* TaNbO5 (P21/m), +3.6% biaxial strain in (001), no Poisson relaxation: RPBE calculated VBM–CBM gap 1.55 eV
* Ce2SrPbO6 (R3), (11-20) biaxial strain, ε = -1%: PBEsol out-of-plane strain normal to (11-20) 0.954 %
* RbScTi2O6 (I-42m), under 5 GPa: r²SCAN ΔV/V -2.455 %
* MnPt (P4/mmm): PBEsol (remark: not the ground state) lowest ω_opt(Γ) (< 0 if imaginary) 181.6 cm-1
* AgAuTe (Cmcm): optB88-vdW (remark: doubtful: it relaxed to a cell whose proportions differ from the given one's by over 8%) calculated VBM–CBM gap 0.00 eV
* ScAlN2 (R-3m): r²SCAN me* 0.39 m₀
* NaBiS2 (R-3m), -0.8% biaxial strain in the (0001) plane: PW91 calculated VBM–CBM gap 1.54 eV; vs experiment: NaBiS2 (alloy, Fm-3m): band gap 1.4 eV (nanostructure, optical absorption)
* YInN2 (P4/nmm): PBE mean atomic volume 14.0 Å³ per atom
* BiSbTe3 (Cm): LDA enthalpy of formation -0.10 eV per atom
* NiMo (P-6m2): rev-vdW-DF2 mean atomic volume 13.3 Å³ per atom
* Mo2CoPdSi2 (R-3m): PBEsol enthalpy of formation 0.26 eV per atom
* BaSrNbTiO6 (Pmmm): PBEsol mean atomic volume 12.7 Å³ per atom
* rhombohedral As: PBE maximum zone-centre phonon frequency ω_max of the modelled cell 244.7 cm-1
* Rb2SnGeBr6 (P4/mmm): PET-OMAD-S+D3(BJ) (machine-learned potential) lowest ω_opt(Γ) (< 0 if imaginary) -44.59 cm-1
* SiGe3C4 (P-43m), +1% [001] uniaxial strain: PBEsol directionally averaged hole effective mass (harmonic mean) 0.481 m₀, elastic strain energy 0.939 meV/atom, uniaxial stress σ (positive in tension) 2.827 GPa
* WMoO6 (P4cc), (100) biaxial strain, ε = -0.5%: PBE0@PBE calculated VBM–CBM gap 3.08 eV
* AuBe5-type LuCu5, (001) biaxial strain, ε = +1%: PBEsol theoretical density 9.920 g/cc, average nearest-neighbor distance 2.554 Å, shortest Cu–neighbor distance in the first coordination shell 2.414 Å, longest center-to-vertex distance in the Cu coordination polyhedron 2.992 Å, out-of-plane strain normal to (001) -1.203 %
* MnFe2Co (C2/m), -3.6% [100] uniaxial strain: MEAM (force field) elastic strain energy 10.91 meV/atom, uniaxial stress σ (positive in tension) -7.848 GPa
* B2 TiAu: SCAN mean atomic volume 17.0 Å³ per atom; vs experiment: volume 17.23 Å³/atom (diffraction)
* TaReMo2P4 (Pmm2), (001) biaxial strain, ε = +1%: PBE calculated VBM–CBM gap 0.00 eV
* Cu4Sc3GaO8 (P-3m1): PBEsol me* 0.57 m₀
* CdHgSe2 (R3m), -1% biaxial strain in the (0001) plane: PBEsol mean atomic volume 28.2 Å³ per atom
* KNO3 phase IV (Pnma), (001) biaxial strain, ε = +2%: HSE06@PBE calculated VBM–CBM gap 5.04 eV
* AlNbC2 (P63mc): PET-OMAD-S (machine-learned potential) B0 152 GPa
* VMo2Mn3C4 (Amm2): PBE mean atomic volume 9.3 Å³ per atom
* SnGeSi10 (Cm), (100) biaxial strain, ε = -1%: AM05 directionally averaged hole effective mass (harmonic mean) 0.202 m₀, elastic strain energy 2.711 meV/atom, average in-plane stress (tensile positive) -2.019 GPa
* HfSi2O6 (C2): PET-OMAD-S (machine-learned potential) mean atomic volume 15.5 Å³ per atom
* Pt6Si5 (P21/m), -1% [010] uniaxial strain: SCAN DOS within ~0.4 eV of EF 0.149 states/eV per atom
* wurtzite AlN, +3% biaxial strain in (0001), no Poisson relaxation: r²SCAN (remark: without LO-TO splitting) highest Γ-point phonon frequency 703 cm-1; vs experiment: AlN (F-43m): highest zone-centre phonon 646 cm⁻¹ (film, infrared spectroscopic ellipsometry)
* WMoS4 (P-6m2), +0.5% uniaxial strain along [0001]: rev-vdW-DF2 elastic strain energy 0.000 meV/atom, uniaxial stress σ (positive in tension) 0.248 GPa
* LaCuAl3 (I4mm): SevenNet-0 (machine-learned potential) (remark: without LO-TO splitting) highest Γ-point phonon frequency 294 cm-1
* LiGaMo2O8 (P-1), -3.6% biaxial strain in the (010) plane: r²SCAN elastic strain energy 11.06 meV/atom, average in-plane stress (tensile positive) -3.664 GPa